| Crystal | Space group | System | Theory | Remark | Result | measured |
|---|---|---|---|---|---|---|
| Ge3Si5 | P-3m1 | (10-11) surface | r2SCAN+rVV10 | - | E_surf 1.4 J m⁻² | - |
| rutile GeO2 | P42/mnm | - | r2SCAN | - | mean surface energy of the equilibrium morphology 1.40 J m⁻²; surface area fraction of the dominant form on the equilibrium crystal shape 27 %; flatness of the crystal's equilibrium form 1; elongation of the equilibrium morphology 1.6; ECS sphericity 0.93; E_form (5 nm NP) -1.713 eV atom⁻¹ | - |
| Ag2GaCrSe4 | C2 | - | r2SCAN+rVV10 | - | atomic volume 24 Å³ per atom | - |
| LaGeSe4 | P21/m | - | r2SCAN+D4 | - | atomic volume 25 Å³ per atom | - |
| C14 MgCo2 | P63/mmc | (10-10) surface | PET-MAD | - | adsorption energy of intact N2 from a machine-learned potential, with geometries optimized by the same potential -1.30 eV | - |
| RaTaO3 | Pm-3m | - | r2SCAN+rVV10 | - | shear elastic modulus 107 GPa; elastic modulus (E) 272 GPa | - |
| SrCeGd11Cu3O24 | P1 | - | r2SCAN | - | formation energy -3.1 eV atom⁻¹ | - |
| Sc6Hf2WC8 | P-31m | compare: mixture | PBEsol | - | DFT energy gap at the PBEsol level 0.00 eV | - |
| MgZn4O5 | P21 | - | HSE06 | - | theoretical smallest direct band-gap energy E_g,dir 3.09 eV | Zn0.8Mg0.2O (alloy, Fm-3m): smallest direct gap 4.73 eV (film, abstract says band gap) |
| Ge2TeSe | R3m | - | the study of doping limits (r2SCAN+rVV10, against HSE06's band edges) | - | n-type Fermi-level pinning position below the conduction band edge 0.25 eV; p-type Fermi-level pinning energy above the valence-band maximum -1.05 eV | - |
| Zr25Pd3Ge12 | I4/mcm | - | r2SCAN | the magnetic order is undecided | net magnetic moment μ 0.1 μ_B/atom | - |
| TaNi5Te2 | I4/mmm | - | r2SCAN | - | atomic volume 17 Å³ per atom | - |